DFT results

Within HSE06, HfNpLi2O6 (P21/c, #14) is found to have a calculated least direct gap of 3.95 eV.
VAmSiO5 (P-1, #2) was studied in HSE06, where its calculated least direct gap equals 2.08 eV.
Within HSE06, EuBaSi (Pnma, #62) is found to have a calculated least direct gap of 0.14 eV.
BeLuRbF6 (P21/m, #11) was studied in HSE06, where its calculated least direct gap equals 9.92 eV, its calculated band gap with spin-orbit coupling equals 9.78 eV and its calculated least direct gap with spin-orbit coupling equals 9.89 eV.
C3H16As2N2O8 (C2/c) was studied in HSE06, where its calculated least direct gap equals 6.53 eV and its calculated band gap with spin-orbit coupling equals 6.49 eV.
Within HSE06, PaCa2Cs3O6 (C2/m, #12) is found to have a calculated least direct gap of 4.23 eV, a calculated band gap with spin-orbit coupling of 3.94 eV and a calculated least direct gap with spin-orbit coupling of 3.95 eV.
Within HSE06, RaCaFe4O8 (P-31m) is found to have a calculated least direct gap of 4.70 eV and a calculated band gap with spin-orbit coupling of 4.67 eV.
Cu5Nd5O13 (P2/m, #10) was studied in HSE06 (remark: 4f levels left out), where its calculated least direct gap equals 0.62 eV.
Within GW (G0W0 from HSE06), lead disulfide (I4/mcm, #140) is found to have a calculated least direct gap of 1.63 eV, a quasiparticle weight at valence top of 0.78 and a quasiparticle weight at conduction bottom of 0.80.
Within r2SCAN, ThNaCsF6 (P-3, #147) is found to have a calculated least direct gap of 7.44 eV and a calculated band gap with spin-orbit coupling of 7.28 eV.
La4Ba3O9 (R3, #146) was studied in HSE06, where its calculated least direct gap equals 4.38 eV and its calculated band gap with spin-orbit coupling equals 4.33 eV.
Mo2WTe4Se2 (P3m1, #156) was studied in HSE06, where its calculated least direct gap equals 0.48 eV, its calculated band gap with spin-orbit coupling equals 0.15 eV and its calculated least direct gap with spin-orbit coupling equals 0.15 eV.
Ce3Au3Sb4 (I-43d) was studied in HSE06, where its calculated least direct gap equals 1.01 eV. In the lab, it shows a band gap of 0.07 eV (polycrystal, optical reflectivity).
Within r2SCAN+rVV10, AgAc2RbS4 (Cmcm, #63) is found to have a calculated least direct gap of 2.12 eV and a calculated band gap with spin-orbit coupling of 2.07 eV.
HfPtSr2O6 (P21/c, #14) was studied in r2SCAN, where its calculated least direct gap equals 2.21 eV and its calculated band gap with spin-orbit coupling equals 2.11 eV.
Within HSE06, InZnTlS3 (P21/m, #11) is found to have a calculated least direct gap of 2.55 eV, a calculated band gap with spin-orbit coupling of 2.08 eV and a calculated least direct gap with spin-orbit coupling of 2.48 eV.
Within HSE06, PbRa4O5 (I4, #79) is found to have a calculated least direct gap of 3.81 eV, a calculated band gap with spin-orbit coupling of 3.47 eV and a calculated least direct gap with spin-orbit coupling of 3.70 eV.
PuBaLiO5 (C2/c, #15) was studied in HSE06, where its calculated least direct gap equals 3.15 eV.
SnZn2S4 (I-42m, #121) was studied in HSE06, where its calculated least direct gap equals 2.82 eV, its calculated band gap with spin-orbit coupling equals 2.81 eV and its calculated least direct gap with spin-orbit coupling equals 2.81 eV.
Within HSE06, As2O5 (P212121) is found to have a calculated least direct gap of 3.77 eV and a calculated band gap with spin-orbit coupling of 3.77 eV.
Within HSE06, CeNa6O5 (I4mm, #107) is found to have a calculated least direct gap of 4.08 eV, a calculated band gap with spin-orbit coupling of 4.03 eV and a calculated least direct gap with spin-orbit coupling of 4.07 eV.
Cs2CaCe2Se6 (C2/m) was studied in r2SCAN+rVV10, where its calculated least direct gap equals 1.27 eV.
Within HSE06, PtCaCl6 (C2/c, #15) is found to have a calculated least direct gap of 3.28 eV, a calculated band gap with spin-orbit coupling of 3.30 eV and a calculated least direct gap with spin-orbit coupling of 3.30 eV.
Within HSE06, C22H22Ag2N8O6S2 (P-1, #2) is found to have a calculated least direct gap of 3.76 eV and a calculated band gap with spin-orbit coupling of 3.74 eV.